DFT results

* monoclinic HfLu₂N₂O₄Zr in C2: DFT-PBEsol (remark: without LO-TO splitting) top optical phonon 833 cm-1
* tetragonal InTi₂W in P4/mmm: HSE03+SOC (remark: without LO-TO splitting) top optical phonon 297 cm-1
* MgRh2O6 in P-31m: DFT-r2SCAN (remark: without LO-TO splitting) top optical phonon 596 cm-1
* cubic GaNiSn in F4̄3m: DFT-r2SCAN (remark: without LO-TO splitting) top optical phonon 204 cm-1
* cubic Ge₃N₄ (germanium nitride) in I4̄3d: DFT-PBEsol (remark: without LO-TO splitting) top optical phonon 834 cm-1; vs lab value: Ge3N4 (Fd-3m): highest zone-centre phonon 856 cm⁻¹ (powder, Raman spectroscopy)
* monoclinic O₈SSeTe₂ in Cm, +3% biaxial strain parallel to (010): DFT-r2SCAN (remark: without LO-TO splitting) top optical phonon 964 cm-1
* monoclinic MgPbSe₆Sn₄ in P2/m, sheared by +2.4% between the [001] and [010] axes: DFT-r2SCAN (remark: without LO-TO splitting) top optical phonon 199 cm-1
* tetragonal Ge₁₃Pb in I4̄m2: PET-OMat-S (machine-learned potential) (remark: without LO-TO splitting) top optical phonon 271 cm-1